{"formula": "Mo2Fe", "sg": "Fmmm, no. 69", "xc": "DFT-r2SCAN", "remark": "doubtful: the cells may differ in a second way, such as a distortion that only some of them made, so their differences needn't come from the stated change", "volume [Å³ per atom]": 14}
{"formula": "Mg2MnBr6", "sg": "P-31m", "xc": "SCAN+rVV10", "volume [Å³ per atom]": 27}
{"formula": "YSeF", "sg": "P63/mmc", "xc": "r2SCAN+D3(BJ)", "volume [Å³ per atom]": 21, "observed": "YSeF (Pnma): volume 21.28 Å³/atom (diffraction)"}
{"formula": "Cd6S5Te", "sg": "C2, no. 5", "xc": "DFT-PBEsol", "volume [Å³ per atom]": 26}
{"formula": "MgPdAu6", "sg": "Fmmm", "xc": "DFT-r2SCAN", "volume [Å³ per atom]": 17}
{"formula": "TiSnSi2O8", "sg": "Pmmm, no. 47", "xc": "DFT-PBEsol", "volume [Å³ per atom]": 10}
{"formula": "ordered Cs0.5K0.5LiCdO2", "sg": "Cm, no. 8", "xc": "DFT-HSE06", "volume [Å³ per atom]": 17}
{"formula": "BaSrIn4O8", "sg": "Pm", "xc": "DFT-HSE06", "volume [Å³ per atom]": 15}
{"formula": "calcium tungstate", "sg": "I4_1/a, no. 88", "xc": "PET-OMAD-S (machine-learned potential)", "volume [Å³ per atom]": 13, "observed": "volume 13.03 Å³/atom (diffraction)"}
{"formula": "MgZn5GeO8", "sg": "Immm, no. 71", "xc": "rigid-ion Morse (force field)", "volume [Å³ per atom]": 10}
{"formula": "TiZn2Al5", "sg": "P-1", "xc": "DFT-PBEsol", "volume [Å³ per atom]": 16}
{"formula": "Si5Ge3Sn2", "sg": "Cm", "xc": "GFN1-xTB (tight binding)", "volume [Å³ per atom]": 24}
{"formula": "PdAu2Sn4", "sg": "C2/m, no. 12", "xc": "MACE-MPA-0 (machine-learned potential)", "volume [Å³ per atom]": 24}
{"formula": "Y6P2Sb3As", "sg": "Cm, no. 8", "xc": "DFT-r2SCAN", "volume [Å³ per atom]": 27}
{"formula": "Hf2CrN3", "sg": "I4/mmm", "xc": "DFT-PBEsol", "volume [Å³ per atom]": 11}
{"formula": "In3Al6B2C", "sg": "C2/m", "xc": "DFT-PBEsol", "volume [Å³ per atom]": 17}
{"formula": "Ac4Cu4O4Se3S", "sg": "I4mm, no. 107", "xc": "MACE-MPA-0 (machine-learned potential)", "volume [Å³ per atom]": 20}
{"formula": "CaCu2Al", "sg": "R3m, no. 160", "xc": "SevenNet-0 (machine-learned potential)", "volume [Å³ per atom]": 20}
{"formula": "ordered Zr0.5Ti1.5Pd2InSb", "sg": "C2, no. 5", "xc": "MACE-MPA-0+D3(BJ) (machine-learned potential)", "volume [Å³ per atom]": 20}
{"formula": "ordered Sn1.5Ge1.5N4", "sg": "Imm2, no. 44", "xc": "SevenNet-l3i5+D3(BJ) (machine-learned potential)", "volume [Å³ per atom]": 12}
{"formula": "ordered PdIn0.5Ga0.5", "sg": "P4/mmm, no. 123", "xc": "DFT-r2SCAN", "volume [Å³ per atom]": 16}
{"formula": "MgBeSe2", "sg": "Cm, no. 8", "xc": "DFT-r2SCAN", "volume [Å³ per atom]": 21}
{"formula": "BeAg2SnTe2S2", "sg": "C2, no. 5", "xc": "DFT-r2SCAN", "volume [Å³ per atom]": 25}
{"formula": "Sr2SnSb2", "sg": "Cmc2_1, no. 36", "xc": "DFT-r2SCAN", "volume [Å³ per atom]": 35}